Sr-Rh-Sn compound SrRh3Sn2 in No. 183, fixed CaRh3Sn2 cell by GGA-PBEsol -> product of resistivity and electron mean free path along the c direction 6.896 10⁻¹⁶ Ω m²
Sn3Mg3S5Te in P3m1 by GGA-PBEsol (remark: without LO-TO splitting) -> highest optical phonon frequency at Γ 357 cm⁻¹
IrCdRbBr5Cl in No. 1 by MACE-MPA-0+D3(BJ) (machine-learned potential) -> Hill shear modulus 6.30 GPa, Young's modulus (Voigt–Reuss–Hill average) 16.37 GPa, highest Γ-point phonon frequency of the simulation cell 293.5 cm⁻¹, energy relative to the composition-weighted average of RbCdIrCl6 and RbCdIrBr6 in their P312 forms -0.941 meV per atom, Voigt-Reuss-Hill Poisson ratio ν_VRH 0.299, longitudinal sound velocity v_l (polycrystalline) 2.194 km/s
BaMg2As2 (barium magnesium arsenide) in No. 70 by r2SCAN meta-GGA -> lowest q = 0 optical phonon frequency ν_opt (minus sign if imaginary) 40.41 cm⁻¹, orientation-averaged phonon thermal conductivity at 300 K 1.465 W m⁻¹ K⁻¹, directionally averaged lattice thermal conductivity at 300 K without isotope scattering 1.477 W m⁻¹ K⁻¹
ordered CdS0.4Se0.6 in No. 44 by GGA-PBEsol -> atomic volume 26.7 Å3/atom
ordered SrCaMgSb1.5As0.5 in No. 8 by r2SCAN meta-GGA -> reciprocal of the direction-averaged inverse hole effective mass 0.403 m_e, highest Γ-point phonon frequency of the simulation cell 269.2 cm⁻¹
ordered In0.5Al1.5PBi in No. 35 by HSE06 hybrid DFT -> calculated lowest direct bandgap 0.502 eV
LiSnAs (lithium tin arsenide) in No. 166, biaxially strained by -3% in the (10-10) plane by r2SCAN meta-GGA -> lowest q = 0 optical phonon frequency ν_opt (minus sign if imaginary) 62.75 cm⁻¹
Ir-Pt-Sn compound IrPtSn4 in No. 123, biaxially strained by +1.6% in the (001) plane by GGA-PBEsol -> atomic volume 22.1 Å3/atom
Y-Rh-In compound Y2Rh2In in No. 71 by GGA-PBEsol -> lowest q = 0 optical phonon frequency ν_opt (minus sign if imaginary) 84.28 cm⁻¹, e-ph coupling constant 0.436, electronic mean free path ℓ at 300 K 5.529 nm
RbHgInF6 (rubidium mercury indium fluoride) in No. 149, fixed RbHgScF6 cell by GGA-PBEsol -> ε_s 6.4
Na2TlNbO4 (sodium thallium niobium oxide) in No. 121, biaxially strained by -3% in the (001) plane by r2SCAN meta-GGA (remark: without LO-TO splitting) -> highest optical phonon frequency at Γ 814 cm⁻¹
ordered Cs1.5Rb0.5N3I in No. 75 by rMS-RPBEl -> formation enthalpy -0.52 eV atom⁻¹
ordered Al0.5Ga0.5Se2 in No. 1 by r2SCAN+D4 (remark: doubtful: it includes the strain energy of another functional's geometry) -> energy relative to the composition-weighted average of GaSe2 and AlSe2 in their P-1 forms 1.715 meV per atom
RuPd3 in Pm-3m by HISS+SOC -> density of states within about 0.2 eV of the Fermi energy 0.612 states/eV per atom, average Fermi velocity 4.666 10⁵ m/s
XeF2 in No. 139, at a pressure of 2 GPa by HSE06+D3 -> calculated band gap 4.36 eV
9R-BaSiO3, -4.5% [1-100] uniaxial strain, lateral dimensions fixed by GGA-PBEsol -> lowest q = 0 optical phonon frequency ν_opt (minus sign if imaginary) 112.9 cm⁻¹, mean electronic dielectric constant ε_∞ 4.008, n_∞ (orientational average) 2.002; vs experiment: unstrained BaSiO3 (P212121): refractive index 1.67
BeCdHgS3 (beryllium cadmium mercury sulfide) in No. 156 by HSE03 -> calculated band gap 1.68 eV
V-Mo compound VMo3 in No. 225 by GGA-PBEsol -> second-order elastic constant C44 91.40 GPa, free-carrier plasma energy averaged over all directions 7.732 eV, product of resistivity and electron mean free path, averaged over directions 6.797 10⁻¹⁶ Ω m², Voigt-Reuss-Hill Poisson ratio ν_VRH 0.312, longitudinal sound velocity v_l (polycrystalline) 6.580 km/s, transverse acoustic velocity v_T in polycrystalline form 3.442 km/s
ordered TiTa0.5Nb0.5Cu4 in No. 12 by GGA-PBEsol -> atomic volume 13.0 Å3/atom
Mg4Nb2O9 (magnesium niobium oxide) in No. 176 by GGA-PBEsol -> average electron effective mass 1.03 m_e
SrP (strontium phosphide) in No. 187 by r2SCAN meta-GGA -> atomic volume 28.8 Å3/atom; vs experiment: SrP (P-62m): volume 28.14 Å³/atom (diffraction)
Si3P4 in P31c by r2SCAN meta-GGA (remark: doubtful) -> mean electronic dielectric constant ε_∞ 11.39, n_∞ (orientational average) 3.375
Cr-Mn-Pd compound CrMn2Pd in No. 225 by MACE-MPA-0 (machine-learned potential) -> lowest q = 0 optical phonon frequency ν_opt (minus sign if imaginary) 166.2 cm⁻¹
MgIn2SnN4 (magnesium indium tin nitride) in No. 121 by GGA-PBEsol -> B_0 131 GPa
Cs2Rb2BeAs2 (cesium rubidium beryllium arsenide) in No. 166 by WC -> highest Γ-point phonon frequency of the simulation cell 766.1 cm⁻¹
AlIn3P3Sb in Pm, +2.4% uniaxial strain along [100] by GGA-PBEsol (remark: doubtful: the gap is so narrow that the bands may be crossed or inverted) -> calculated band gap 0.03 eV
Ag3VS3Se in R3m by GGA-PBEsol -> B_0 29 GPa
ordered Cs0.5Na0.5H in No. 160 by optB88-vdW -> atomic volume 22.4 Å3/atom
ordered In0.4Al0.6N in No. 119, fixed In2Ga3N5 cell by HSE06 hybrid DFT -> calculated lowest direct bandgap 2.000 eV
ZnPS3 in No. 12 by DFT-LDA (remark: without LO-TO splitting) -> highest optical phonon frequency at Γ 561 cm⁻¹; vs experiment: highest zone-centre phonon 577.8 cm⁻¹ (295 K, Raman)
YRu2P2 (yttrium ruthenium phosphide) in No. 139 by HSE06 hybrid DFT -> density of states within about 0.2 eV of the Fermi energy 0.264 states/eV per atom